HSE06 run on scheelite-type VYO4 (I41/a, No. 88) finished: a-axis lattice constant = 5.015 Å, cell parameter along the c axis = 11.21 Å, crystallographic density Dx = 4.803 g/cc, mean distance to the closest neighbouring atom = 1.816 Å [experiment: a = 5.04, c = 11.24 Å (powder, X-ray diffraction); VYO4 (I41/amd): density = 4.23 g/cm³ (single crystal, 300 K)]
MGGAC run on Bi2Al3AgTe2 (P-4m2, No. 115) finished: directionally averaged hole effective mass (harmonic mean) = 0.255 m0
PBEsol run on HgCaCl2 (R-3m, No. 166) finished: compression modulus = 8 GPa
MACE-MPA-0 (machine-learned potential) run on CdAu3 (Pm-3m, No. 221) finished: volume per atom = 19 A^3/atom [experiment: CdAu3 (P4/mmm): volume = 17.46 Å³/atom (diffraction)]
HSE06 run on LaAgCdSb2 (P3m1), at 4 GPa finished: volume per atom = 27 A^3/atom
WC run on TiZrBa2O6 (Fm-3m, No. 225), -0.75% uniaxial strain along [111] finished: calculated minimum direct band gap = 2.311 eV
MACE-MPA-0 (machine-learned potential) run on WSe3 (Im-3, No. 204), -2% biaxial strain in the (001) plane finished: volume per atom = 23 A^3/atom
r2SCAN run on CaCsI3 (Cmcm, No. 63) finished: lowest optical phonon frequency at Γ (imaginary shown as negative) = 32.18 cm⁻¹, orientationally averaged electronic relative permittivity εr,∞ = 3.308, direction-averaged n(0) = 1.819